Computed values

* MgGeO₃ ilmenite, temperature: 300: HSE06 lattice thermal conductivity in its best direction at 300 K by the Boltzmann equation in HSE06 17.52 W/(m K), mean lattice thermal conductivity with one isotope of each element at 300 K by the Boltzmann equation in HSE06 16.77 W/(m K), share of the heat-carrying phonons' scattering that is by four-phonon collisions at 300 K by the Boltzmann equation in HSE06 3.0 %, free path beyond which half of the heat is carried at 300 K by the Boltzmann equation in HSE06 62.6 nm, lattice thermal conductivity along a at 300 K by the Boltzmann equation in HSE06 17.52 W/(m K), lattice thermal conductivity along b at 300 K by the Boltzmann equation in HSE06 17.52 W/(m K)
* ZnMnF₆ in R3̄, no. 148, temperature: 300: HSE06 (remark: without scattering by spins) lattice thermal conductivity in its best direction at 300 K by the Boltzmann equation in HSE06 4.10 W/(m K), mean lattice thermal conductivity with one isotope of each element at 300 K by the Boltzmann equation in HSE06 3.44 W/(m K), lattice thermal conductivity along a at 300 K by the Boltzmann equation in HSE06 3.10 W/(m K), lattice thermal conductivity along b at 300 K by the Boltzmann equation in HSE06 3.10 W/(m K), lattice thermal conductivity along c at 300 K by the Boltzmann equation in HSE06 4.10 W/(m K)
* HgGa4P4Se in R3m, temperature: 300: HSE06 lattice thermal conductivity in its best direction at 300 K by the Boltzmann equation in HSE06 7.73 W/(m K), mean lattice thermal conductivity with one isotope of each element at 300 K by the Boltzmann equation in HSE06 5.84 W/(m K), share of the heat-carrying phonons' scattering that is by four-phonon collisions at 300 K by the Boltzmann equation in HSE06 15.2 %, free path beyond which half of the heat is carried at 300 K by the Boltzmann equation in HSE06 30.2 nm, lattice thermal conductivity along a at 300 K by the Boltzmann equation in HSE06 7.73 W/(m K), lattice thermal conductivity along b at 300 K by the Boltzmann equation in HSE06 7.73 W/(m K)
* ordered Mg₀.₇₅Cd₀.₂₅S in P4̄3m, no. 215: HSE06 lattice thermal conductivity in its best direction at 300 K by the Boltzmann equation in HSE06 13.22 W/(m K)
* BiScO4 in P2/c, temperature: 300: HSE06 lattice thermal conductivity in its best direction at 300 K by the Boltzmann equation in HSE06 12.94 W/(m K), mean lattice thermal conductivity with one isotope of each element at 300 K by the Boltzmann equation in HSE06 11.74 W/(m K), share of the heat-carrying phonons' scattering that is by four-phonon collisions at 300 K by the Boltzmann equation in HSE06 2.6 %, free path beyond which half of the heat is carried at 300 K by the Boltzmann equation in HSE06 79.9 nm, lattice thermal conductivity along a at 300 K by the Boltzmann equation in HSE06 11.90 W/(m K), lattice thermal conductivity along b at 300 K by the Boltzmann equation in HSE06 10.40 W/(m K)
* Cd₂GeSiP₄ in I4̄, no. 82: HSE06 lattice thermal conductivity in its best direction at 300 K by the Boltzmann equation in HSE06 14.51 W/(m K)
* baddeleyite-type LuOF: HSE06 lattice thermal conductivity in its best direction at 300 K by the Boltzmann equation in HSE06 8.82 W/(m K)
* Mg₂SnGeN₄ in Pc, no. 7, temperature: 300, grain: 20: HSE06 lattice thermal conductivity in its best direction at 300 K by the Boltzmann equation in HSE06 48.15 W/(m K), mean lattice thermal conductivity with one isotope of each element at 300 K by the Boltzmann equation in HSE06 49.00 W/(m K), share of the heat-carrying phonons' scattering that is by four-phonon collisions at 300 K by the Boltzmann equation in HSE06 2.0 %, free path beyond which half of the heat is carried at 300 K by the Boltzmann equation in HSE06 368.6 nm, lattice thermal conductivity along a at 300 K by the Boltzmann equation in HSE06 42.46 W/(m K), lattice thermal conductivity along b at 300 K by the Boltzmann equation in HSE06 45.81 W/(m K)
* MgVO₃ in Cmcm, no. 63, temperature: 300: HSE06 (remark: without scattering by spins) lattice thermal conductivity in its best direction at 300 K by the Boltzmann equation in HSE06 16.76 W/(m K), mean lattice thermal conductivity with one isotope of each element at 300 K by the Boltzmann equation in HSE06 15.31 W/(m K), lattice thermal conductivity along a at 300 K by the Boltzmann equation in HSE06 16.09 W/(m K), lattice thermal conductivity along b at 300 K by the Boltzmann equation in HSE06 12.79 W/(m K), lattice thermal conductivity along c at 300 K by the Boltzmann equation in HSE06 16.76 W/(m K)
* fersmite (CaNb₂O₆): HSE06 lattice thermal conductivity in its best direction at 300 K by the Boltzmann equation in HSE06 5.58 W/(m K)
* ilmenite NaNbO₃, temperature: 300: HSE06 lattice thermal conductivity in its best direction at 300 K by the Boltzmann equation in HSE06 5.85 W/(m K), mean lattice thermal conductivity with one isotope of each element at 300 K by the Boltzmann equation in HSE06 4.76 W/(m K), share of the heat-carrying phonons' scattering that is by four-phonon collisions at 300 K by the Boltzmann equation in HSE06 8.1 %, free path beyond which half of the heat is carried at 300 K by the Boltzmann equation in HSE06 22.1 nm, lattice thermal conductivity along a at 300 K by the Boltzmann equation in HSE06 5.85 W/(m K), lattice thermal conductivity along b at 300 K by the Boltzmann equation in HSE06 5.85 W/(m K)
* SrLa2O4 in Fd-3m: HSE06 lattice thermal conductivity in its best direction at 300 K by the Boltzmann equation in HSE06 7.83 W/(m K)
* MnVO₄ in Imma, no. 74, temperature: 300: HSE06 (remark: without scattering by spins) lattice thermal conductivity in its best direction at 300 K by the Boltzmann equation in HSE06 13.51 W/(m K), mean lattice thermal conductivity with one isotope of each element at 300 K by the Boltzmann equation in HSE06 8.16 W/(m K), lattice thermal conductivity along a at 300 K by the Boltzmann equation in HSE06 13.51 W/(m K), lattice thermal conductivity along b at 300 K by the Boltzmann equation in HSE06 8.30 W/(m K), lattice thermal conductivity along c at 300 K by the Boltzmann equation in HSE06 2.63 W/(m K)
* AgInGeSe₄ in I4̄, no. 82: HSE06 lattice thermal conductivity in its best direction at 300 K by the Boltzmann equation in HSE06 2.35 W/(m K)
* inverse spinel NiFe₂O₄ in Imma, no. 74, temperature: 300: HSE06 (remark: without scattering by spins) lattice thermal conductivity in its best direction at 300 K by the Boltzmann equation in HSE06 28.32 W/(m K), mean lattice thermal conductivity with one isotope of each element at 300 K by the Boltzmann equation in HSE06 27.75 W/(m K), lattice thermal conductivity along a at 300 K by the Boltzmann equation in HSE06 28.32 W/(m K), lattice thermal conductivity along b at 300 K by the Boltzmann equation in HSE06 27.64 W/(m K), lattice thermal conductivity along c at 300 K by the Boltzmann equation in HSE06 26.58 W/(m K) [experiment: NiFe2O4 (Fd-3m): thermal conductivity 12.3 W/(m K) (polycrystal, 93.3% dense, 300 K, laser flash diffusivity); NiFe2O4 (inverse spinel, Fd-3m): thermal conductivity 3.8 W/(m K) (298 K, approximate value)]
* HgZnSn₂As₄ in I4̄, no. 82, temperature: 300: HSE06 (remark: without scattering by electrons) lattice thermal conductivity in its best direction at 300 K by the Boltzmann equation in HSE06 4.83 W/(m K), mean lattice thermal conductivity with one isotope of each element at 300 K by the Boltzmann equation in HSE06 4.83 W/(m K), lattice thermal conductivity along a at 300 K by the Boltzmann equation in HSE06 4.83 W/(m K), lattice thermal conductivity along b at 300 K by the Boltzmann equation in HSE06 4.83 W/(m K), lattice thermal conductivity along c at 300 K by the Boltzmann equation in HSE06 4.67 W/(m K)